DFT results

crystal  space group  theory  V/N [Å3/atom]  experimental value
KLi2AuO2  I4mm  DFT-PBE  14.9  -
TlGaSe2  P-6m2  PBE+D3(BJ)  27.6  TlGaSe2 (I4/mcm): volume = 26.01 Å³/atom (diffraction)
ordered Ge0.75Si0.25  P3m1  DFT-r2SCAN  22.1  -
ScLuAl2O6  I-42m  MACE-MPA-0 (machine-learned potential)  9.7  -